Simulation summary

ScAlP2 (space group P3m1, No. 156) was studied in PBE (remark: without LO-TO splitting), where its highest Γ-point phonon frequency equals 380 cm⁻¹.
w-boron nitride (+2% (0001) biaxial strain) was studied in PBE, where its εzz (z normal to the (0001) plane) equals -0.211 %.
Within PBE, BaAlSiH (space group P3m1) (-0.5% biaxial strain in the (0001) plane) (remark: doubtful) is found to have an ε∞ (isotropic average) of 14.05 and a directionally averaged long-wavelength refractive index of 3.748.
YPtGa (space group P-62m, No. 189) was studied in PBEsol, where its formation energy per atom equals -1.10 eV/atom.
Experimentally, Si3N4 (P63/m) at ambient pressure has a volume of 10.39 Å³/atom (200 K, diffraction). willemite-II Si3N4 (space group I-43d) (at 15 GPa) was studied in r2SCAN, where its cell volume per atom equals 9.1 Å³ per atom.
CuAl2 (copper dialuminide) (space group I4/mmm, No. 139) was studied in MACE-MPA-0 (machine-learned potential) (remark: without LO-TO splitting), where its highest Γ-point phonon frequency equals 231 cm⁻¹.
B19 WIr (space group Pmma) (+2.25% shear strain between [001] and [010]) was studied in PBEsol, where its DOS within ~0.2 eV of EF equals 0.611 states/eV per atom, its average electron speed at the Fermi level equals 5.801 10⁵ m/s, its strain-induced change in total energy equals 3.996 meV atom⁻¹ and its shear stress equals 3.839 GPa.
In3ScO6 (space group R3, No. 146) (lattice parameters set to In3AlO6 values) was studied in r2SCAN, where its calculated band-gap energy equals 3.02 eV.
Within HSE06@PBE, CsRbF2 (space group R-3m) is found to have a calculated band-gap energy of 7.37 eV.
VSnSe2S2 (space group P3m1) (-4.5% uniaxial strain along [1-100], other dimensions held) was studied in optB88-vdW, where its total magnetic moment per atom equals 0.18 μB per atom.
Within PET-OMat-S (machine-learned potential), kotulskite (PdTe) (space group P63/mmc) (remark: without LO-TO splitting) is found to have a highest Γ-point phonon frequency of 168 cm⁻¹.
Within PET-OMAD-S (machine-learned potential), a 2D sheet of Hf2Ti2S4TeSe3 (uniaxial ε = +0.75% along the shortest lattice translation) is found to have a strain-induced change in total energy of 0.371 meV atom⁻¹ and a uniaxial stress as force per unit width (positive for tension) of 0.441 N/m.
HgZnSiSe2S2 (space group P-4) (-3% biaxial strain in the (110) plane) was studied in PBE+D3(BJ), where its directionally averaged hole effective mass (harmonic mean) equals 0.560 m₀.
Within PET-MAD-S 1.6 (machine-learned potential), K2NiF4-type Sr2ZrO4 is found to have a cell volume per atom of 15.5 Å³ per atom.
L10 MnGa (+0.5% (001) biaxial strain) was studied in PBEsol, where its DOS within ~0.2 eV of EF equals 0.465 states/eV per atom, its average electron speed at the Fermi level equals 5.214 10⁵ m/s, its spin polarization ratio near the Fermi energy equals -27.73 %, its maximum site-projected spin moment equals 2.375 μB, its strain-induced change in total energy equals 0.432 meV atom⁻¹ and its direction-averaged in-plane stress σip (positive for tension) equals 1.155 GPa.
Y3LuO6 (space group R3) (+3.6% biaxial strain in the (0001) plane) was studied in HSE06@PBE, where its calculated band-gap energy equals 5.49 eV.
GeSi2O6 (space group C222, No. 21) (under an applied pressure of 8 GPa) was studied in HSE06@PBE, where its calculated minimum direct band gap equals 6.710 eV.
Within GW (G0W0@PBE), Ge2Si (space group I-4m2, No. 119) is found to have a calculated minimum direct band gap of 0.953 eV.
PtCo3Ge2Si2 (space group Pm, No. 6) (under uniaxial strain of -1% in the [001] direction) was studied in WC, where its DOS within ~0.2 eV of EF equals 0.434 states/eV per atom.
When GeSe (Pnma) is measured, the formation enthalpy is -50.3 kJ/mol (298.15 K, fluorine combustion calorimetry). Within rev-vdW-DF2, GeSe (germanium(II) selenide) (space group P63/mmc, No. 194) is found to have a formation energy per atom of -0.18 eV/atom.
ScAlO3 (space group R3c) (+3% biaxial strain in the (0001) plane) was studied in PBE, where its directionally averaged hole effective mass (harmonic mean) equals 0.975 m₀, its strain-induced change in total energy equals 24.15 meV atom⁻¹ and its direction-averaged in-plane stress σip (positive for tension) equals 12.68 GPa.
Within PET-OMat-S (machine-learned potential), VNbO4 (space group Cmmm) is found to have a cell volume per atom of 11.6 Å³ per atom.
Within PBE, chalcopyrite AGS (space group I-42d, No. 122) (+1% (001) biaxial strain) is found to have a directionally averaged hole effective mass (harmonic mean) of 0.404 m₀, a strain-induced change in total energy of 0.762 meV atom⁻¹ and a direction-averaged in-plane stress σip (positive for tension) of 0.601 GPa.
Within MACE-MPA-0 (machine-learned potential), GaScO3 (space group R3m, No. 160) is found to have a cell volume per atom of 12.0 Å³ per atom.
Within PBE, Cu3Ni2 (space group P4/mmm, No. 123) is found to have a cell volume per atom of 11.5 Å³ per atom.
NbTi2O6 (space group P-3m1, No. 164) was studied in PBE, where its ρ equals 5.349 g/cm^3, its mean nearest-neighbour distance equals 2.053 Å, its lattice parameter a equals 3.492 Å, its c equals 8.365 Å and its average Ti-site bond length (8 nearest neighbors) equals 2.130 Å.
Zr6FeTe2 (space group P-62m, No. 189) was studied in PBEsol, where its DOS within ~0.2 eV of EF equals 0.834 states/eV per atom.
NiIn2 (space group P-3m1, No. 164) was studied in WC, where its DOS within ~0.2 eV of EF equals 0.618 states/eV per atom and its average electron speed at the Fermi level equals 5.914 10⁵ m/s.
Hf3VCN3 (space group Amm2, No. 38) was studied in PBEsol (remark: doubtful: it includes the strain energy of another functional's geometry), where its formation energy per atom equals -1.48 eV/atom.
Experiment gives Al3GaO6 (alloy, R-3c) a band gap of 7.88 eV (film, XPS energy-loss onset). Al3GaO6 (space group R3, No. 146) was studied in HSE06@PBE, where its calculated band-gap energy equals 6.31 eV.
Ge4Se3Te (space group Pm) was studied in rev-vdW-DF2, where its calculated minimum direct band gap equals 0.581 eV.
As measured, Mg3P2 (Pn-3m) has a volume of 20.75 Å³/atom (diffraction). Within r2SCAN, Mg3P2 (trimagnesium diphosphide) (space group P-3m1, No. 164) is found to have a cell volume per atom of 19.3 Å³ per atom.